Simulation summary

* TmFe6Al6 [Immm]: DFT (r2SCAN) average volume per atom 14.0 A^3/atom
* Pr2Dy2Bi2O8BrCl [No. 99]: hybrid DFT (HSE06) average volume per atom 18.0 A^3/atom
* AgCuZnAlSe4 [No. 156]: r²SCAN+rVV10 average volume per atom 22.9 A^3/atom
* Ni2SbTe2 [P63/mmc]: r²SCAN+rVV10 average volume per atom 20.8 A^3/atom [experimental value: volume 20.75 Å³/atom (diffraction)]
* Mg3W2Mo3N10 [P63/mmc]: DFT (r2SCAN) average volume per atom 9.6 A^3/atom
* Nd2PdPtO5 [Pm]: DFT (r2SCAN) average volume per atom 13.6 A^3/atom
* CaDy3Ni6P6O2 [No. 99]: DFT (r2SCAN) average volume per atom 14.4 A^3/atom
* Mn3Sn2S2 [No. 166]: DFT (r2SCAN) average volume per atom 19.4 A^3/atom
* InSnSbO6 [No. 102]: DFT (r2SCAN) average volume per atom 12.2 A^3/atom
* LaPa7O19 [R3m]: DFT (r2SCAN) average volume per atom 13.8 A^3/atom
* KSiAs [No. 186]: r²SCAN+rVV10 average volume per atom 25.7 A^3/atom
* Sc2H2S [No. 164]: DFT (r2SCAN) average volume per atom 12.5 A^3/atom
* Sc3Zr2N4 [No. 166]: DFT (r2SCAN) average volume per atom 13.2 A^3/atom
* Cu2Ag2Sn [No. 11]: r²SCAN+rVV10 average volume per atom 15.8 A^3/atom
* BaCa2Te3 [No. 164]: DFT (r2SCAN) average volume per atom 36.1 A^3/atom
* Ba3Ga2Ge4 [P-62m]: DFT (r2SCAN) average volume per atom 27.7 A^3/atom